Task: estimate the PBEsol+D3 result for ZnMgO2(10-10) [No. 166] (slab thickness = 5.2 Å).
Answer: electron affinity χ 3.18 eV

Q: What does GGA-PBE give for rock-salt TiC [Fm-3m]?
A: The cell volume per atom is 10.2 Å³/atom.
When it is measured, the volume is 10.13 Å³/atom (diffraction).

Q: What does r2SCAN+rVV10 give for a two-dimensional (2D) nanosheet of AuHO2 [No. 31] (5-layer) (remark: doubtful)?
A: The electron affinity χ is 5.45 eV.

Q: What does HSE06@PBE give for the (100) surface of ZrO2 [P42/nmc] (3.6 Å film)?
A: The ionization energy is 7.44 eV.

Q: What does GGA-PBEsol give for cubic spinel trigermanium tetranitride?
A: The calculated density is 6.484 g/cc, the nearest-neighbor distance averaged over all atoms is 1.930 Å, the length of lattice vector a is 8.248 Å and the average bond length from Ge to its 4 closest atoms is 1.965 Å.
Experimentally, it has a density of 6.57 g/cm³ (γ, spinel) and a = 8.213 Å (γ, spinel).

Task: estimate the r²SCAN result for hexagonal lanthanum sesquioxide.
Answer: cell volume per atom 16.4 Å³/atom
Experimentally, La2O3 (Ia-3) has a volume of 18.62 Å³/atom (diffraction).

Q: What does HSE06@PBE give for elemental sulfur (S) [No. 152]?
A: The calculated largest spacing between adjacent energy levels near the Fermi level is 2.858 eV and the calculated highest occupied to lowest unoccupied eigenvalue gap is 2.858 eV.
In experiments on S (Fddd), the band gap is 2.65 eV (direct).

Q: What does optB88-vdW give for the (11-20) face of sodium yttrium sulfide (NaYS2) [No. 166] (slab thickness = 8.0 Å)?
A: The electron affinity χ is 2.82 eV.

Task: estimate the GGA-PBE result for the (110) surface of Co2CrSi [Fm-3m] (4.0 Å film).
Answer: density of states within about 0.2 eV of the Fermi energy 1.205 states/eV per atom, spin polarization around the Fermi energy 47.18 % and maximum local spin moment 2.337 μ_B

Q: What does PBEsol0 give for rhombohedral FeF3 [R-3c] (under +1.5% of biaxial strain in the (0001) plane)?
A: The calculated largest spacing between adjacent energy levels near the Fermi level is 6.242 eV, the calculated highest occupied to lowest unoccupied eigenvalue gap is 6.242 eV and the maximum local spin moment is 4.128 μ_B.
In experiments on unstrained FeF3 (rhombohedral, R-3c), the ordered moment is 4.45 μB (for Fe, neutron diffraction).

Task: estimate the MACE-MPA-0 (machine-learned potential) result for P substituting for Te (P_Te) (site 8 of 8) in SnMo2WTe8 [No. 6] (1 of 16 replaced) (remark: doubtful: it includes the strain energy of another functional's geometry).
Answer: substitution energy E_sub 0.41 eV

Task: estimate the GGA-PBE result for Ag substituting for Cu (Ag_Cu) in CuAl [No. 166] (1 of 16 replaced).
Answer: density of states within about 0.4 eV of the Fermi energy 0.318 states/eV per atom

Q: What does r²SCAN give for Ag substituting for Pb (Ag_Pb) in PbBi2Ca [No. 123] (25% Ag-doped)?
A: The density of states within about 0.4 eV of the Fermi energy is 0.446 states/eV per atom.

Q: What does GGA-PBEsol give for a neutral Ge-on-P antisite (Ge_P) in germanium triphosphide (GeP3) [No. 166] (in the germanium-rich limit, using a cell of 32 atoms)?
A: The defect formation energy is 0.27 eV.

Task: estimate the GGA-PBE result for Ni2Pd(10-10) [No. 164] (slab thickness = 11.4 Å).
Answer: net magnetization 0.57 μB per atom

Q: What does GGA-PBE give for the (010) surface of SnSiO4 [Cmmm] (12.9 Å film) (remark: doubtful: it includes the strain energy of another functional's geometry)?
A: The specific surface energy is 1.04 J/m2.

Q: What does GGA-PBE give for Re2NbTa2Sc [No. 8]?
A: The density of states within about 0.4 eV of the Fermi energy is 0.507 states/eV per atom and the E_mix (ref. ScNb3Re2 and ScTa3Re2, both Cm) is 7.040 meV per atom.

Q: What does DFT-LDA give for InGaS3 [C2/m] (remark: doubtful: it includes the strain energy of another functional's geometry)?
A: The formation energy per atom is -0.73 eV per atom.

Task: estimate the DFT-LDA result for Ga substituting for Al (Ga_Al) in Nb2CAl [No. 166] (14.3% Ga-doped).
Answer: density of states within about 0.4 eV of the Fermi energy 0.532 states/eV per atom

Q: What does r²SCAN give for α-germanium(II) telluride(11-20) [No. 160] (slab thickness = 12.7 Å)?
A: The ionization energy is 4.93 eV.

Task: estimate the PBE+D3 result for Si substituting for Sb (Si_Sb) in Ga4P2AsSb [No. 156] (1 of 4 replaced) (remark: doubtful).
Answer: M_tot per cell 0.429 μ_B and maximum local spin moment 0.080 μ_B

Task: estimate the GGA-PBE result for Al3Rh2Co [No. 164].
Answer: Voigt–Reuss–Hill shear modulus 100.9 GPa, VRH-averaged elastic modulus E 257.1 GPa, highest phonon frequency at q = 0 for the cell used in the calculation 335.8 cm⁻¹, Drude plasma energy ħω_p averaged over directions 4.463 eV, unscreened plasma energy in the basal plane 4.472 eV and intraband plasma frequency ω_p (E ∥ c) 4.444 eV

Q: What does HSE give for ScYLa2O6(010) [No. 8] (slab thickness = 7.5 Å)?
A: The calculated smallest valence-to-conduction band gap at the same k-point is 4.070 eV.

Q: What does r²SCAN give for CoNi4Al5 [P4/mmm]?
A: The density of states within about 0.2 eV of the Fermi energy is 0.448 states/eV per atom.